{"compound": "Na₃SeS₂", "space_group": "P6̄2m", "method": "r2SCAN+rVV10", "net magnetic moment [μB/atom]": 0.00}
{"compound": "BaTeO₃", "space_group": "P2₁/m", "method": "r2SCANh", "net magnetic moment [μB/atom]": 0.00}
{"compound": "HfO₂", "space_group": "Pmn2₁", "method": "PBE0", "net magnetic moment [μB/atom]": 0.00}
{"compound": "BaFeO3", "space_group": "P-3m1", "method": "r2SCAN+U", "net magnetic moment [μB/atom]": 0.07, "measured": "BaFeO3 (cubic perovskite, Pm-3m): saturation moment per atom = 0.7 μB (powder, in a saturating field, magnetisation)"}
{"compound": "NbTi₂La₂CsO₁₀", "space_group": "P4/mmm", "method": "PBE", "net magnetic moment [μB/atom]": 0.00}
{"compound": "MnCrI4", "space_group": "P2/c", "method": "r2SCAN+U", "net magnetic moment [μB/atom]": 0.00}
{"compound": "CoY₂BaO₅", "space_group": "Immm", "method": "r2SCAN+U", "net magnetic moment [μB/atom]": 0.00}
{"compound": "CaHfP₂O₈", "space_group": "C2/m", "method": "HSE06", "net magnetic moment [μB/atom]": 0.00}
{"compound": "CoK₂Br₄", "space_group": "P2₁/m", "method": "r2SCAN+U", "net magnetic moment [μB/atom]": 0.00}
{"compound": "Cu₄KAsS₄", "space_group": "P2₁", "method": "PBE", "net magnetic moment [μB/atom]": 0.00}
{"compound": "MnCl", "space_group": "R3̄m", "method": "PBE0", "net magnetic moment [μB/atom]": 0.00}
{"compound": "PdFe₅N₄", "space_group": "P4̄m2", "method": "r2SCAN", "net magnetic moment [μB/atom]": 0.32}